Cd2HgMg2S5 (space group R3m) | r²SCAN | effective mass of electrons: 0.19 m0
Ba2Au (space group P-3m1) | GGA-PBEsol | ΔHf: -0.48 eV per atom
Ti3AlC (space group Pm-3m), under uniaxial strain of +2.25% in the [110] direction | GGA-PBEsol | wavenumber of the lowest-lying optical phonon at the Brillouin zone centre (negative if imaginary): 218.8 cm^-1
Na5CuSbAs (space group R3m) | r2SCAN+D3(BJ)+SOC | ΔHf: -0.47 eV per atom
Ti2Rh (space group I4/mmm), -0.5% biaxial strain in the (100) plane | HSE | computed band-gap energy: 0.00 eV [experiment: unstrained Ti2Rh (phase not stated): band gap 0 eV (a metal, no gap)]
In4PAsSb2 (space group Pmm2), under 3 GPa pressure | r2SCANh | volume: 29.2 Å³ per atom
AuIn3 (space group Pmm2) | HSE | DOS within ~0.2 eV of EF: 0.382 states/eV per atom | average electron speed at the Fermi level: 13.71 10⁵ m/s
Mg3SnSe4 (space group I-42m) | r²SCAN | static relative permittivity: 10.0
Ta2Se (space group P4/nmm) | optB88-vdW | volume: 19.4 Å³ per atom [experiment: volume 18.67 Å³/atom (diffraction)]
Zr6CoIn2 (space group P-62m) | HSE | wavenumber of the lowest-lying optical phonon at the Brillouin zone centre (negative if imaginary): 68.55 cm^-1
SrSn4Se2S3 (space group Imm2) | r²SCAN | avg. distance from S to its 6 NNs: 2.970 Å
Zn2Ge2PAs3 (space group C2) | r²SCAN | orientationally averaged effective hole mass (harmonic average): 0.137 m0 | highest zone-center phonon frequency of the computed cell: 359.0 cm^-1